{"compound": "Mg4VO5", "space_group": "I4/m", "method": "r2SCAN, with a core hole", "mean O 1s core-level binding energy from core-hole calculations [eV]": 531.66, "range of O 1s core-level binding energies across sites [eV]": 0.04}
{"compound": "beta-lithium metagallate", "system": "gap: G0W0, wavelength: 589, thickness: 500", "method": "r2SCAN with independent particles and G0W0's gap", "variation of the optical absorption onset with polarisation [eV]": 0.10, "linear absorption coefficient at a wavelength of 589 nm [per μm]": 0.00, "maximum theoretical power conversion efficiency (PCE) of a solar absorber layer 500 nm thick [%]": 0.0, "high-frequency dielectric constant ε∞ in the independent-particle approximation": 2.79, "Abbe number (νd)": 59.8, "experiment": "electronic permittivity = 3.03 (along a, by spectroscopic ellipsometry)"}
{"compound": "tavorite lithium manganese hydroxyphosphate", "method": "DFT-r2SCAN", "density ρ [g/cm^3]": 3.34, "energy relative to the most stable decomposition products [meV per atom]": -2, "atomization energy per atom [eV/atom]": 4.92}
{"compound": "γ-magnesium orthogermanate", "method": "Boltzmann equation in r2SCAN+rVV10", "coherence fraction κC/(κP + κC) at 300 K from r2SCAN BTE calculations [%]": 1.90, "κL anisotropy (max/min) at 300 K from the r²SCAN phonon BTE": 1.00, "lowest principal lattice thermal conductivity at 300 K from the phonon Boltzmann equation with r2SCAN force constants [W/(m K)]": 37.02, "r2SCAN BTE mode-averaged phonon linewidth normalized by frequency at 300 K [%]": 0.71, "average lattice thermal conductivity at 300 K from the Boltzmann transport equation with r2SCAN [W/(m K)]": 37.02}
{"compound": "Mn2Ga5", "space_group": "P4/mbm, No. 127", "method": "r2SCAN+DMFT at 600 K with a fixed double counting", "relative change in ρ at one-tenth of the assumed scattering rate [%]": 2, "paramagnetic PF (DMFT, 600 K) [μW/(cm K²)]": 0.1, "electronic thermal conductivity at 600 K from DMFT [W/(m K)]": 9}
{"compound": "Hf4SiN2", "space_group": "Cmcm, No. 63", "method": "DFT-r2SCAN", "compression modulus [GPa]": 201}
{"compound": "YCuTe2", "space_group": "P2/m, No. 10", "method": "DFT-r2SCAN", "compression modulus [GPa]": 47}
{"compound": "TaNi5Zn2", "space_group": "P4/mmm, No. 123", "system": "spin-orbit: if heavy", "method": "Ziman's formula (on r2SCAN's electron-phonon coupling, with PBEsol's spin-orbit correction)", "d ln ρe-ph/dT at T = 300 K (r2SCAN, SOC-corrected where applicable) [% per K]": 0.370}
{"compound": "Er3Cu2Ga3", "space_group": "Cmcm, No. 63", "method": "DFT-r2SCAN", "atomic volume [Å3/atom]": 19}
{"compound": "CdInSbTe", "space_group": "R3m, No. 160", "method": "HSE06 with spin-orbit coupling where it matters, averaged at 300 K, over all directions", "⟨mh*⟩ (HSE06) [m_e]": 0.23}
{"compound": "willemite-type zinc orthogermanate", "method": "r2SCAN with the gap of HSE06, with independent particles", "532 nm k value of the film": 0.00, "refractive index n of the film at 532 nm": 1.78}
{"compound": "Fe2Co3Ge", "space_group": "P-3m1", "system": "(10-13) surface", "method": "DFT-r2SCAN", "γ_surf [J/m^2]": 2.3}
{"compound": "TiIrSi", "space_group": "Pnma", "method": "DFT-r2SCAN", "r2SCAN plasma frequency [eV]": 2.52, "r2SCAN square-wire resistivity ρ (w = 8 nm, T = 300 K) [uOhm cm]": 140.9, "phonon contribution to the resistivity at 77 K (Ziman formula, r2SCAN meta-GGA) [uOhm cm]": 23.60, "r2SCAN Drude scattering time τ at 300 K [fs]": 4.9, "phonon-limited TCR at 300 K [% per K]": 0.370, "r2SCAN electrical resistivity anisotropy ratio (max/min)": 1.56}
{"compound": "Sr3GeO5", "space_group": "I4cm", "method": "DFT-HSE06", "theoretical direct gap Eg^dir [eV]": 4.47}
{"compound": "Ti5Ir", "space_group": "Cmmm", "method": "Meep, on r2SCAN", "extinction ratio of the wire grid at 193 nm [dB]": 14.5, "wire-grid transmission for the passed polarisation at 193 nm [%]": 29}
{"compound": "Ti2TaSn", "space_group": "Fm-3m, No. 225", "method": "DFT-r2SCAN", "shear modulus of elasticity [GPa]": 47, "E-modulus [GPa]": 126}
{"compound": "La2FeRhSi2", "space_group": "P-4m2, No. 115", "system": "(001)-oriented surface", "method": "DFT-r2SCAN", "work function [eV]": 2.1}
{"compound": "tricesium monoxide", "space_group": "P63/mcm, No. 193", "system": "(20-21)-oriented surface", "method": "r2SCAN+rVV10", "γ_surf [J/m^2]": 0.1}
{"compound": "NbSeSCl2", "space_group": "C2/m, No. 12", "method": "r2SCAN+rVV10", "density ρ [g/cm^3]": 4.04, "energy relative to the most stable decomposition products [meV per atom]": 1, "atomization energy per atom [eV/atom]": 4.26}
{"compound": "W3NiB3", "space_group": "Cmcm, No. 63", "method": "DFT-r2SCAN", "ΔEf [eV/atom]": -0.4}
{"compound": "sodium orthophosphate", "space_group": "Pmn21, No. 31", "method": "DFT-r2SCAN", "optical permittivity ε_opt": 2.17, "lowest optical phonon frequency at Γ [1/cm]": 76, "highest zone-centre phonon wavenumber with the longitudinal-optical (LO) correction [1/cm]": 1101, "mean wavenumber of the polar vibrational modes [1/cm]": 268}
{"compound": "Ni", "space_group": "Fm-3m", "method": "revTPSS", "density ρ [g/cm^3]": 9.43, "density of states at the Fermi level [per eV per atom]": 1.40, "experiment": "density = 8.9 g/cm³ (cubic, 293 K)"}
{"compound": "Zn2HfO4", "space_group": "C2/m, No. 12", "method": "r2SCAN0", "theoretical direct gap Eg^dir [eV]": 5.66, "density ρ [g/cm^3]": 7.01, "energy relative to the most stable decomposition products [meV per atom]": 66}
{"compound": "KGaTe2", "space_group": "I-42d", "method": "DFT-r2SCAN", "density ρ [g/cm^3]": 4.15, "energy relative to the most stable decomposition products [meV per atom]": 35, "atomization energy per atom [eV/atom]": 2.87}